Computed values

| formula | space group | case | functional | result | measured |
|---|---|---|---|---|---|
| TaNbAsP | Imm2 | at 10 GPa | LDA | density of electronic states g(E) within roughly 0.2 eV on either side of the Fermi level 0.149 states/eV per atom | - |
| Y3Ir2Ga2Sb2 | C2/m | +1.5% uniaxial strain along [001] | PBEsol | calculated electronic band gap 0.00 eV | - |
| orthorhombic MnSnBi | Fmmm | -2.25% biaxial (010) strain at constant perpendicular cell length | LDA | net magnetic moment μ 0.93 μB/atom | - |
| tetragonal FeNi₃CuAl₃ | P4mm | - | PET-OMat-S (machine-learned potential) | B0 166 GPa | - |
| hexagonal In₂SeS | P6̄m2 | - | LDA | average electron effective mass 0.07 m_0 | - |
| rhombohedral Cs₂FI | R3̄m | pressure: 6 GPa | PBE0@PBE | calculated lowest direct bandgap 5.474 eV | - |
| monoclinic Li₂H₂SeO₅ | P2₁ | -0.8% [001] uniaxial strain | PBEsol | total energy per atom referenced to zero strain 0.152 meV/atom; uniaxial stress σ (positive in tension) -0.297 GPa | - |
| orthorhombic hafnium pentatelluride | Cmcm | - | PBE+D3(BJ) | lattice parameter along the a axis 3.956 Å; length of lattice vector b 14.26 Å; lattice parameter c 13.49 Å; ρ 7.127 g/cm^3; avg. NN distance rNN 2.889 Å; shortest Te nearest-neighbour distance 2.796 Å | a = 3.964, b = 14.443, c = 13.684 Å (10 K, powder diffraction, on the paper's own axes), density 6.858 g/cm³ (X-ray lattice constants) |